First-principles data

Compound	Space group	System	Functional	Remark	Result	measured
TaPtAl2	I4/mmm	-	WC	-	theoretical bandgap energy 0.00 eV	-
monoclinic Ti3Ni3Al2	No. 6	-2% [001] uniaxial strain	DFT (PBEsol)	-	distance from Ti to its farthest first-shell neighbor 3.118 Å; average lateral strain 0.584 %	-
trigonal Pb2MgS3	No. 164	-	PET-MAD-S 1.6 (machine-learned potential)	-	mean atomic volume 23.6 Å3/atom	-
HfPb4Ge5	I-4	-	r2SCAN meta-GGA	-	enthalpy of formation 0.28 eV per atom	-
orthorhombic SrPbTi2O6	No. 63	-	DFT (PBE)	doubtful	electron band mass 0.67 m₀	-
orthorhombic CaCl2	No. 58	-	DFT (PBEsol)	-	theoretical lowest direct bandgap 5.360 eV	band gap 10.5 eV (single crystal, XPS and quantum yield)
orthorhombic Zr2SiN4	No. 74	-	DFT (PBEsol)	-	density 5.407 g/cc; average nearest-neighbour interatomic distance 2.000 Å; cell length a 5.861 Å; length of lattice vector b 6.323 Å; unit-cell edge length c 8.837 Å; average distance from the Zr site to the atoms in its nearest-neighbour shell 2.133 Å	-
monoclinic Mn3IrCu2Al6	No. 10	at p = 4.5 GPa	DFT (PBE)	-	mean atomic volume 12.9 Å3/atom	-
monoclinic Ge2COS	No. 9	-	PBE0@PBE	-	theoretical lowest direct bandgap 3.297 eV	-
tetragonal AgLi3H8N4	No. 82	+1.5% biaxial strain parallel to (001)	revPBE	-	electron band mass 0.53 m₀	-
hexagonal SiN2O7	No. 176	-	DFT (PBEsol)	-	mean atomic volume 9.7 Å3/atom	-
zinc-blende CdTe	No. 216	+1.6% [001] uniaxial strain	DFT (PBE)	-	density 5.538 g/cc; average nearest-neighbour interatomic distance 2.859 Å; distance from tellurium to the closest atom in its first coordination shell 2.859 Å; distance from Te to its farthest first-shell neighbor 2.859 Å; average lateral strain -0.617 %	unstrained CdTe (F-43m): density 5.86 g/cm³ (300 K)
hexagonal Gd2O3	P-3m1	-	DFT (PBEsol)	-	mean atomic volume 13.9 Å3/atom	Gd2O3 (Ia-3): volume 15.70 Å³/atom (diffraction)
orthorhombic NaCoGe2O6	No. 21	-	PBE+U	-	mean atomic volume 16.5 Å3/atom	-
δ-TiH2	No. 225	-	DFT (PBEsol)	-	lowest optical phonon frequency at Γ (imaginary shown as negative) 1163 cm-1	-
FeP	Pnma	on the lattice of FeAs	DFT-LDA	-	maximum local spin moment 1.129 Bohr magnetons	unstrained FeP (MnP-type orthorhombic, helimagnetic, Pnma): ordered moment 0.46 μB (for Fe, neutron diffraction)
rhombohedral SrAl2SnO6	No. 155	at p = 12 GPa	rigid-ion Morse (force field)	-	mean atomic volume 9.9 Å3/atom	-
orthorhombic BiTaO4	No. 65	-	DFT (PBEsol)	-	density 8.909 g/cc; average nearest-neighbour interatomic distance 2.040 Å; cell length a 7.199 Å; length of lattice vector b 7.304 Å; unit-cell edge length c 3.218 Å; ⟨dNN⟩ (Bi site, 6-fold coordination) 2.334 Å	BiTaO4 (phase not stated): density 9.149 g/cm³ (from XRD lattice parameters)
rhombohedral Zr3Si3N8	No. 166	+1% [11-20] uniaxial strain	DFT (PBEsol)	doubtful	hole eff. mass (directional harmonic avg.) 0.615 m₀	-
monoclinic ZnSnN2	No. 14	-	DFT-LDA	-	Voigt–Reuss–Hill shear modulus 56.37 GPa; aggregate Young's modulus Y (VRH) 150.0 GPa; energy difference ΔE with respect to the Ima2 phase -391.9 meV per atom; VRH Poisson's ratio 0.330; polycrystalline longitudinal sound velocity 5.883 km/s	-
cubic ZrN	No. 225	in the NbN lattice	r2SCAN meta-GGA	-	density of states N(E) averaged over approximately EF ± 0.2 eV 0.285 states/eV per atom; average vF 11.47 10⁵ m/s	-
BiSb5Te9	-	isolated sheet	HSE06@PBE	-	theoretical lowest direct bandgap 1.294 eV	-
trigonal GaVC2	No. 156	+2.4% biaxial strain parallel to (0001)	DFT (PBEsol)	-	cell length a 3.475 Å; unit-cell edge length c 9.162 Å; density 5.015 g/cc; average nearest-neighbour interatomic distance 1.972 Å; distance from gallium to the closest atom in its first coordination shell 2.020 Å; distance from Ga to its farthest first-shell neighbor 2.144 Å	-
orthorhombic WO3	No. 63	-	DFT (PBEsol)	-	theoretical lowest direct bandgap 1.393 eV	WO3 (P21/c): smallest direct gap 3.5 eV (direct optical gap, photoelectrochemical)
Cs2MgS2O6	R-3m	-	DFT (PBEsol)	-	bulk modulus B 29 GPa	-
GaSe	-	isolated sheet	DFT (PBEsol)	-	ionisation energy 5.88 eV	-
cubic La3Al	No. 221	-	DFT (PBEsol)	-	density 6.290 g/cc; average nearest-neighbour interatomic distance 3.460 Å; cell length a 4.893 Å; ⟨dNN⟩ (La site, 12-fold coordination) 3.460 Å	density 5.576 g/cm³ (cubic, X-ray density), a = 5.053 Å (single crystal, 100 K, single-crystal X-ray diffraction)
trigonal CdZnSe2	No. 156	-	Stillinger-Weber (force field)	without LO-TO splitting	highest-frequency Γ mode without LO–TO splitting 318 cm-1	-
orthorhombic Hf3ZrN4	No. 65	ε = +1.5% along [001], all other strain components zero	DFT (PBE)	-	theoretical bandgap energy 0.00 eV	-
SrC2-II	-	-3% [001] uniaxial strain	DFT-LDA	doubtful	hole eff. mass (directional harmonic avg.) 3.615 m₀	-
BaZrP2O8	P-3m1	-	PET-OMat-S (machine-learned potential)	-	elastic constant C44 37.29 GPa	-
rhombohedral BiSb3Te6	No. 160	+1% biaxial strain parallel to (0001)	PBE+D3(BJ)	-	strain energy 1.274 meV per atom; mean in-plane normal stress in the tension-positive convention 0.644 GPa	-